Calculated properties

Calculations on TiMoN2 (space group Pmm2) with PET-MAD-S 1.6 (machine-learned potential) yield a lowest optical phonon at the zone centre (negative if imaginary) of 244.3 cm⁻¹.
With PBEsol, we obtain for Y2Mn3CoSn4 (space group P-4m2) a calculated band gap of 0.00 eV.
When Mn2PtIn (inverse tetragonal Heusler, I-4m2) is measured, the saturation moment per atom is 0.4 μB (1.8 K, magnetometry). With LDA, we obtain for Mn2PtIn (space group F-43m) a net magnetic moment of 0.12 μB/atom.
With CHGNet 0.3.0 (machine-learned potential), we obtain for ScP (space group P-6m2) (uniaxially strained by +3% along [11-20], zero transverse strain) an energy relative to the unstrained cell of 7.243 meV/atom and a uniaxial stress, positive in tension of 3.722 GPa.
With r²SCAN, we obtain for CdBe3S3Se (space group Amm2) a calculated smallest direct gap of 2.272 eV.
Calculations on CrPt6Bi (space group P4/mmm) with PBEsol yield a lattice constant a of 3.963 Å, a lattice constant c of 8.108 Å, a density of 18.67 g/cm³ and a mean distance to the nearest neighbour of 2.741 Å.
Calculations on CoNiCu (space group I4mm) with MACE-MPA-0 (machine-learned potential) yield a bulk modulus of 172 GPa.
Calculations on C7H4BrNO (space group P21) with r²SCAN+D3(BJ) yield a calculated band gap of 2.80 eV.
With LDA, we obtain for Cs2LiFeCl6 (space group Fm-3m) (remark: not the ground state) a largest spin moment on one atom of 3.764 μB.
With HISS, we obtain for TiMnIrGe (space group F-43m) a mean electron effective mass of 0.52 m_e.
Calculations on BSiSbN4 (space group R3) with HSE06 yield a mean electron effective mass of 0.65 m_e.
With HSE06, we obtain for CdPb4Te5 (space group I4/mmm) a mean electron effective mass of 0.17 m_e.